Simulation summary

With r²SCAN+rVV10, we obtain for In2HfSiTe [P4/nmm, tetragonal] a cell volume per atom of 23 Å^3/atom.
As measured, Cs2NaAl3F12 (R-3m) has a volume of 14.44 Å³/atom (diffraction). Calculations on the cesium sodium aluminum fluoride Cs2NaAl3F12 [R-3m, rhombohedral] with r²SCAN+rVV10 yield a cell volume per atom of 14 Å^3/atom.
Calculations on La2NCl3 [Ibam] with DFT (r2SCAN) yield a cell volume per atom of 25 Å^3/atom.
With r²SCAN+rVV10, we obtain for RaPoO3 [R3c, rhombohedral] a cell volume per atom of 18 Å^3/atom.